DFT results

1. Ca1 Fe1 Mg1 O6 Pr1 (001) surface [P2₁]: r²SCAN (remark: may be polar) surface energy 1.27 J/m2
2. NaLi2In3Se3S3 [Cm]: r2SCAN+rVV10 computed band gap 1.56 eV
3. Mg2 S3 Zn1 [I4̄m2], temperature: 300, grain: 20: Boltzmann equation in r2SCAN mean lattice thermal conductivity at 300 K by the Boltzmann equation in r2SCAN 16.22 W/(m K), lattice thermal conductivity in its worst direction at 300 K by the Boltzmann equation in r2SCAN 10.97 W/(m K), ratio of the best direction's lattice thermal conductivity to the worst's at 300 K by the Boltzmann equation in r2SCAN 1.72, mean width of the phonons, as a share of their frequency, at 300 K by the Boltzmann equation in r2SCAN 0.89 %, share of the lattice thermal conductivity that is tunnelling between modes at 300 K by the Boltzmann equation in r2SCAN 0.87 %, mean lattice thermal conductivity in r2SCAN at 300 K in grains of 20 nm 4.5 W/(m K)
4. β-brass (CuZn): r2SCAN+rVV10 volume 12.3 Å³/atom [expt.: volume = 12.77 Å³/atom (diffraction)]
5. Ba4 Hg1 Si1 [I4]: PBEsol formation energy -0.30 eV/atom
6. BiInSe2 [R-3m]: r²SCAN bulk modulus 38 GPa
7. Bi4 In1 S7 [Cm]: r2SCAN+rVV10 bulk modulus 42 GPa
8. Cr1 O4 W1 [Cmmm]: r2SCAN+U shear modulus 124 GPa, Young's modulus 318 GPa
9. CaAgNiReO6 [P21]: r2SCAN+U computed least direct gap 1.70 eV
10. Ca1 Na1 Nb2 O6 [Pmn2₁]: r²SCAN width of the clear window above the lowest plasmon 2.53 eV, width of the hyperbolic range of photon energy 0.00 eV, chroma C* 20, lightness L* 23, redness a* -3, yellowness b* -20
11. LiCrTe2 [I41/amd]: r²SCAN volume 23.7 Å³/atom
12. beryllium silicon nitride [Pmc2₁]: r²SCAN lattice thermal conductivity in its best direction at 300 K by the Boltzmann equation in r2SCAN 274.28 W/(m K)
13. O9 Ti2 V4 [P3̄c1]: r2SCAN+U free path beyond which half of the heat is carried at 300 K by the Boltzmann equation in r2SCAN+U 69.7 nm, share of the heat-carrying phonons' scattering that is by four-phonon collisions at 300 K by the Boltzmann equation in r2SCAN+U 3.0 %
14. CuMnTe2 [I-42d]: r²SCAN largest atomic moment 4.20 μB, magnetisation 0.42 T, size of the spin polarisation at Fermi level 100 %, lead of parallel spins over the best other order 74 meV per magnetic atom
15. Ti4N3 [C2/m]: r²SCAN London penetration depth without defects in r2SCAN, with any correction for spin-orbit coupling 62 nm, coherence length without defects in r2SCAN, with any correction for spin-orbit coupling 535 nm, product of λ and the phonons' mean square energy in r2SCAN, with any correction for spin-orbit coupling 784 meV², logarithmic mean energy of the phonons that couple 35.3 meV
16. Bi4PdTe3 [R3m]: r2SCAN+rVV10 shear modulus 21 GPa, Young's modulus 54 GPa